Compound & Space group & Functional & Remark & Result & experimental value \\
\hline
Ba$_2$Cu$_7$Sc$_2$ & P$\bar{3}$m1 & r2SCAN & - & mean atomic volume 25 Å^3/atom & - \\
AsB$_2$P & Pna2$_1$ & HSE06 & - & calculated electronic band gap 1.8 eV & - \\
Au on 2-plane BeTe on InP(110) & - & our DFT code (PBE) & - & Schottky barrier height for electrons 0.742 eV; work of separation 1.08 J m⁻² & - \\
CaGe$_2$Pt$_2$ & P4/nmm & r²SCAN+rVV10 & - & mean atomic volume 19 Å^3/atom & - \\
nickel disilicide (NiSi$_2$) & Fm$\bar{3}$m & PBE & - & mean atomic volume 13 Å^3/atom & volume = 13.17 Å³/atom (diffraction) \\
sodium tetrathiostannate (Na$_4$SnS$_4$) & P$\bar{4}$2$_1$c & r2SCAN & - & magnetic moment 0.0 μ_B/atom & - \\
SiO2: α-quartz with 1 Al, 1 C and 3 H added, and 2 Si removed, in charge state −1, structure fe64de & - & our DFT code (PBEsol) & - & energy referenced to the starting point 0.26 eV & - \\
MgO: MgO with 2 B and 1 C added, and 1 Mg removed, in charge state −2, structure 808c6f & - & our DFT code (PBEsol) & - & energy referenced to the starting point -0.19 eV & - \\
phosphorus-doped MoS$_2$ containing 15 mol% WS$_2$, with a dopant concentration of 10^17.95 cm⁻³, grown at 650 °C and anion share 0.67 & - & HSE06 defect energies in mass action & - & decimal logarithm of the hole number density per cubic centimetre 16.77; log10 dopant solubility [cm^-3] 17.10; solute supersaturation Δμ 0.279 eV & - \\
Ta-doped WS$_2$ (10^15.6 cm⁻³) grown at 900 °C with an anion share of 0 & - & VASP (PBEsol) & an upper limit & log₁₀(compensating charge density/cm⁻³) 12 & - \\
Al$_6$Cr & Cmcm & r2SCAN & - & calculated electronic band gap 0.0 eV & - \\
La$_5$N$_9$Si$_3$ & Cmce & r2SCAN & - & magnetic moment 0.0 μ_B/atom & - \\
silicon dimer capped by H$_2$N (left) and H (right) & - & Quantum ESPRESSO (PBE, equivalent core) & - & ΔE$_B$(N 1s) 0.00 eV; 2p core-level shift (CLS) of the left silicon atom 0.70 eV; ΔBE(Si 2p, right atom) 0.25 eV & - \\
NdMnSbO & P4/nmm & r2SCAN & 4f moments left out & magnetic moment 0.0 μ_B/atom & - \\
tetragonal lanthanum oxychloride & P4/nmm & r2SCAN & - & mean atomic volume 20 Å^3/atom & volume = 19.47 Å³/atom (293 K, diffraction) \\
Ra2HgP2 & Ibam & r²SCAN+rVV10 & - & mean atomic volume 33 Å^3/atom & - \\
wurtzite gallium phosphide & - & r2SCAN & - & mean atomic volume 20 Å^3/atom & GaP (F-43m): volume = 20.24 Å³/atom (diffraction) \\
Pt/Rh(111) under +1% strain at 150 °C and 100 Pa & - & our DFT code (PBE) & - & lowest second-layer exchange energy 0.29 eV; ΔE‡(O + H) 0.80 eV; activation energy for OH + H 0.21 eV; log₁₀(t$_{clean}$/s) -2.75 & - \\
CoGaY(101) surface & Pnma & RPBE & - & RPBE ΔE$_{ads}$(*H) -0.80 eV; RPBE ΔE$_{ads}$(*N) -0.91 eV; RPBE adsorption energy of H relative to that of N 0.11 eV & - \\
TiC–HfO$_2$–SiO$_2$ heterostructure with 1.8 nm of HfO$_2$, 0.74 nm of SiO$_2$, an oxygen plane hosting 1 N and a contact plane hosting 4 Pt & - & our DFT code (LDA) & - & transistor threshold voltage V$_{TH}$ 0.161 V; channel charge density 8.05 10¹²/cm²; gate effective work function 4.37 eV; work of separation 2.85 J m⁻² & - \\
CsAu3S2 & P-3m1 & r²SCAN+rVV10 & - & mean atomic volume 28 Å^3/atom & volume = 28.11 Å³/atom (diffraction) \\
Cu$_3$LiSe$_4$Sr$_2$ & Pmc2$_1$ & HSE06 & - & calculated E$_g$^dir 1.92 eV & - \\
CsPd$_2$Sb$_2$ & I4/mmm & r²SCAN+rVV10 & - & mass density 6.68 g/cm3; formation energy with respect to competing phases 66 meV/atom; cohesive energy 3.53 eV/atom; DOS(E$_F$) 0.47 per eV per atom & - \\
Al$_4$AsSb$_3$/InSb heterostructure with an anion-first interface and −1% strain in InSb & - & VASP (PBE) & positive if it keeps its carrier in the second material & valence-band discontinuity ΔE$_V$ 0.231 eV; conduction band discontinuity 0.320 eV & - \\